Calculated properties

Zr2TiS3Se3 (P3m1); optB88-vdW; cell volume per atom 23 Å³ per atom
K2ZrWO6 (P4/mmm), at 12 GPa; r2SCAN meta-GGA; cell volume per atom 13 Å³ per atom
Cu2SSe (P3m1), -0.75% biaxial strain in the (0001) plane; SevenNet-0 (machine-learned potential); cell volume per atom 18 Å³ per atom
Cu3Au-type PtCu3; DFT (PBE); cell volume per atom 13 Å³ per atom
TiNa2Cl6 (Fm-3m); DFT (PBE); cell volume per atom 25 Å³ per atom
NbZrSnS6 (P3m1); DFT (PBE); cell volume per atom 21 Å³ per atom
InTe (C2/m); PBEsol+D3(BJ); cell volume per atom 28 Å³ per atom; vs measured: InTe (Fm-3m): volume 29.22 Å³/atom (diffraction)
PdPtMg2 (Fm-3m); EAM (force field); cell volume per atom 18 Å³ per atom
Cu3NbSe3S (R3m), +1% biaxial strain in the (11-20) plane; r2SCAN meta-GGA; cell volume per atom 22 Å³ per atom
ZnGaInO4 (R3m), +1.5% equibiaxial strain in (0001); PET-OMAD-S (machine-learned potential); cell volume per atom 12 Å³ per atom
NiPd2PtSi4 (Pm); DFT (PBEsol); cell volume per atom 14 Å³ per atom
BiLi2SbO6 (R3), +1.6% equibiaxial strain in (0001); PET-OMAD-S (machine-learned potential); cell volume per atom 12 Å³ per atom
Zn2Cu3Ca (Cmmm), -3% equibiaxial strain in (010); DFT (PBE); cell volume per atom 16 Å³ per atom
rock-salt PbSe (Fm-3m), at 1.5 GPa; SevenNet-0 (machine-learned potential); cell volume per atom 29 Å³ per atom; vs measured: PbSe (Fm-3m) at ambient pressure: volume 28.71 Å³/atom (diffraction)
Ca3MgF8 (Cmmm); PET-MAD-S 1.6+D3(BJ) (machine-learned potential); cell volume per atom 12 Å³ per atom
NbTaCN (Pm), +1% equibiaxial strain in (001); PW91; cell volume per atom 11 Å³ per atom